Calculated properties

wurtzite indium antimonide, -1% biaxial strain in the (0001) plane
functional: TPSS
computed band gap: 0.00 eV
lab value: unstrained InSb (ZnS type, F-43m): band gap = 0.17 eV (298 K)

ε-indium monoselenide (space group P-6m2), -1.6% biaxial strain in the (0001) plane
functional: GW (G₀W₀@PBE)
computed band gap: 1.18 eV
lab value: unstrained InSe (P-6m2): band gap = 1.31 eV (4 K, near-band-edge photoluminescence peak)